DFT results

- (0001) corundum-type titanium sesquioxide surface, 4.6 Å thick film: DFT (PBEsol) electron work function 3.33 eV [experimental value: Ti2O3 (R-3c): work function 3.9 eV (single crystal, (10-12) face, UHV cleaved)]
- niobium mononitride (NbN) (I41md), (110)-oriented surface, 5.1 Å thick film: DFT (PBEsol) ionization potential 3.07 eV
- ZnRh2O4 (Fd-3m): HSE06 hybrid DFT calculated E_gap 3.01 eV [experimental value: optical gap 2.1 eV (absorption onset, p-type)]
- rock-salt NbC (Fm-3m), (001) surface, 11.1 Å film: PET-OMAD-S (machine-learned potential) surface energy 1.45 J m⁻² [experimental value: NbC (Fm-3m): mean surface energy 2.35 J/m²]
- (11-20) HgSeTeZn surface (R3m), 8.8 Å thick film: HSE06 hybrid DFT calculated E_gap 1.76 eV
- Ni2PdPt (Pmmm): MACE-MPA-0 (machine-learned potential) Hill shear modulus 80.59 GPa, aggregate Young's modulus Y (VRH) 213.0 GPa
- 2H-WS2 (P63/mmc), sheet, 4 layers: DFT-LDA ionization potential 5.31 eV [experimental value: WS2 (R3m): ionisation energy 5.74 eV (film, 1 layer)]
- α-lead difluoride: HSE06@PBE calculated minimum vertical band gap 5.757 eV [experimental value: PbF2 (cubic, Fm-3m): band gap 5.0 eV]
- Ga6S3Se2Te, ultrathin sheet: r2SCAN meta-GGA highest zone-center phonon frequency of the computed cell 339.8 1/cm
- (100) ordered NiGe0.5Si0.5 surface (P21), 13.7 Å thick film: DFT (PBE) (remark: doubtful: it includes the strain energy of another functional's geometry) surface energy 0.42 J m⁻²
- AsCd2I (R3m): DFT (PBEsol) (remark: without LO-TO splitting) highest optical phonon frequency at Γ 209 1/cm
- rock-salt tin monotelluride (Fm-3m), P_Te defect, substitution level 1/16: DFT-LDA (remark: doubtful: it includes the strain energy of another functional's geometry) ΔE_sub 0.93 eV
- ordered TiGe0.5Si1.5 (P2/c): DFT (PBEsol) average DOS within approximately ±0.4 eV of the Fermi level 0.355 states/eV per atom
- Ga4SSeTe2 (Cm), ultrathin sheet, 3L: HSE06@PBE (remark: doubtful) ionization potential 5.45 eV
- (001) Al3Ru2 surface (I4/mmm), 7.1 Å thick film: BLYP surface energy 0.91 J m⁻²
- CNb2S MAX phase: DFT (PBE) average DOS within approximately ±0.4 eV of the Fermi level 0.442 states/eV per atom
- (010) As2In3P surface (Imm2), 19.2 Å thick film: PET-OMat-S (machine-learned potential) surface energy 0.45 J m⁻²
- AsGa6N5 (P31m): DFT-LDA calculated largest energy gap near the Fermi level 0.858 eV, calculated energy gap between occupied and unoccupied states 0.858 eV
- BrCY (C2/m), Br_C⁰ defect, vs. pure elements, 24 atoms/cell: vdW-DF-cx (remark: doubtful: it includes the strain energy of another functional's geometry) formation enthalpy 2.04 eV
- HfTiSi4 (F222): SevenNet-l3i5 (machine-learned potential) (remark: without LO-TO splitting) highest optical phonon frequency at Γ 390 1/cm
- sodium iodide (NaI) (Fm-3m), Te_I defect, 12.5% Te-doped: DFT (PBE) net spin magnetization integrated over the cell 1 μB, largest local magnetic moment (spin contribution) 0.318 μB
- (100) CSi3 surface (Pmn21), 8.4 Å thick film: r2SCAN meta-GGA electron work function 4.94 eV
- CdCl2-type nickel diiodide (R-3m), ultrathin sheet, 4L: PBE+D3(BJ) (remark: not the ground state) electron affinity 5.02 eV
- S2Se2SnTi (Cm): PBE+D3(BJ) lattice parameter a 13.36 Å, cell parameter along the b axis 3.547 Å, lattice constant c 6.434 Å, density 4.825 g/cc, ⟨dNN⟩ 2.506 Å, angle between the a and c axes of the conventional cell 118.6 deg
- barium disilicide (BaSi2) (P6/mmm): PET-MAD-S 1.6 (machine-learned potential) heat of formation -0.41 eV/atom [experimental value: BaSi2 (Pnma): formation enthalpy -140 kJ/mol (powder, Knudsen effusion vapour pressures)]
- ordered Sc0.25Al0.75N (Pmm2), Vac_N⁰ defect (next to 3 Al and 1 Sc), vs. pure elements, 32 atoms/cell: MACE-MPA-0 (machine-learned potential) formation enthalpy 4.28 eV
- Ga5InTe6 (Cm): rev-vdW-DF2 average volume per atom 31.3 Å3/atom
- Ge6S3Se5Sn2, ultrathin sheet: DFT-LDA electron affinity 3.82 eV
- (001) PdRuSi2 surface (P21), 4.7 Å thick film: DFT (PBE) ionization potential 4.86 eV
- high-temperature clinoenstatite (MgSiO3) (C2/c), (001) surface, 9.8 Å film: DFT (PBEsol) ⟨dNN⟩ 1.687 Å, extent of the slab's atomic coordinates along the surface normal 8.359 Å, separation of the closest pair of atoms 1.558 Å
- ordered In0.75Ga0.25Se (Pm), ultrathin sheet, 2L: r2SCAN+D3(BJ) calculated E_gap 1.42 eV
- MgS3Sb, ultrathin sheet: r2SCAN meta-GGA electron affinity 4.85 eV